First-principles data

formula  symmetry  theory  remark  result  experimental value
hexagonal La2O3  -  CHGNet 0.3.0 (machine-learned potential)  -  mean atomic volume 16.7 A^3/atom  La2O3 (Ia-3): volume = 18.62 Å³/atom (diffraction)
GeSc2Te4  Cmme  LDA  -  heat of formation -0.82 eV/atom  -
WMo3S8  Pmm2  PBE+D3(BJ)  without LO-TO splitting  highest phonon wavenumber at q = 0 (without LO–TO splitting) 467 cm-1  -
TiWO4  Cmmm  CHGNet 0.3.0 (machine-learned potential)  doubtful: it relaxed to a cell whose proportions differ from the given one's by over 8%  lowest q = 0 optical phonon frequency ν_opt (minus sign if imaginary) -262.4 cm-1  -